BaLaTe2 (R-3m) by vdW-DF-cx (remark: without LO-TO splitting) -> highest zone-center phonon frequency 145 cm-1
La4Ag3Zn (P4/mmm), at 8 GPa by DFT-PBEsol (remark: without LO-TO splitting) -> highest zone-center phonon frequency 146 cm-1
scheelite-type calcium tungstate by DFT-HSE06 (remark: without LO-TO splitting) -> highest zone-center phonon frequency 949 cm-1; vs expt.: highest zone-centre phonon = 912 cm⁻¹ (scheelite, single crystal, Raman, Ag mode)
ZnS (R3m), +1.5% biaxial strain in the (0001) plane by DFT-PBEsol (remark: without LO-TO splitting) -> highest zone-center phonon frequency 332 cm-1; vs expt.: unstrained ZnS (F-43m): highest zone-centre phonon = 277 cm⁻¹ (Raman scattering at room temperature)
tetragonal CrCa2O4 (I4/mmm, tetragonal) by DFT-r2SCAN (remark: without LO-TO splitting) -> highest zone-center phonon frequency 664 cm-1
HfPtAuCu (I-4m2) by DFT-PBEsol (remark: without LO-TO splitting) -> highest zone-center phonon frequency 161 cm-1
rhombohedral Ge7Si3 (R3m, rhombohedral), +1.6% biaxial strain in the (11-20) plane by MACE-MPA-0 (machine-learned potential) (remark: without LO-TO splitting) -> highest zone-center phonon frequency 368 cm-1
orthorhombic Al3CuTiPt (Pmm2, orthorhombic) by PET-OMAD-S (machine-learned potential) (remark: without LO-TO splitting) -> highest zone-center phonon frequency 319 cm-1
rhombohedral Pt2NaS3 (R-3m, rhombohedral), on the lattice of NaPt2Se3 by PET-OMAD-S+D3(BJ) (machine-learned potential) (remark: doubtful: it relaxed to a cell whose proportions differ from the given one's by over 8%; without LO-TO splitting) -> highest zone-center phonon frequency 353 cm-1
hexagonal Al3PdIr2Ti3 (P-62m, hexagonal) by DFT-r2SCAN (remark: without LO-TO splitting) -> highest zone-center phonon frequency 372 cm-1
Cd3Zn4Se7 (R3m), -2% biaxial strain in the (0001) plane by DFT-PBEsol (remark: without LO-TO splitting) -> highest zone-center phonon frequency 243 cm-1
rhombohedral BaSb2B2O7 (R32, rhombohedral) by SevenNet-l3i5+D3(BJ) (machine-learned potential) (remark: without LO-TO splitting) -> highest zone-center phonon frequency 993 cm-1
rhombohedral Mg2SSe (R-3m, rhombohedral) by DFT-PBEsol (remark: without LO-TO splitting) -> highest zone-center phonon frequency 344 cm-1
CaPtGeH (P4/nmm) by DFT-PBEsol (remark: without LO-TO splitting) -> highest zone-center phonon frequency 917 cm-1
rhombohedral ZnCd5SSe5 (R3, rhombohedral) by DFT-r2SCAN (remark: without LO-TO splitting) -> highest zone-center phonon frequency 269 cm-1
cubic RhKCs2Cl6 (Fm-3m, cubic) by DFT-r2SCAN (remark: without LO-TO splitting) -> highest zone-center phonon frequency 320 cm-1
rhombohedral CaAl2S4 (calcium thioaluminate) (R-3m, rhombohedral) by HSE06+D3 (remark: without LO-TO splitting) -> highest zone-center phonon frequency 601 cm-1
orthorhombic Mo5Ta (Cmmm, orthorhombic), at 10 GPa by DFT-r2SCAN (remark: without LO-TO splitting) -> highest zone-center phonon frequency 288 cm-1
tetragonal Ga2LiRbS4 (I-4, tetragonal), +3% biaxial strain in the (100) plane, other dimensions held by DFT-PBEsol (remark: without LO-TO splitting) -> highest zone-center phonon frequency 349 cm-1
triclinic CdNaKSiS2Se2 (P1, triclinic) by DFT-r2SCAN (remark: without LO-TO splitting) -> highest zone-center phonon frequency 531 cm-1
Pd2InSn (P4/mmm) by DFT-PBEsol (remark: without LO-TO splitting) -> highest zone-center phonon frequency 162 cm-1
rhombohedral Zn3Cd2S4Se (R3m, rhombohedral) by PET-OMAD-S (machine-learned potential) (remark: without LO-TO splitting) -> highest zone-center phonon frequency 335 cm-1
tetragonal Ag3ScCa2 (P4/mmm, tetragonal) by PET-OMat-S (machine-learned potential) (remark: without LO-TO splitting) -> highest zone-center phonon frequency 176 cm-1
Hf4PtZn (Cmmm) by DFT-PBEsol (remark: without LO-TO splitting) -> highest zone-center phonon frequency 177 cm-1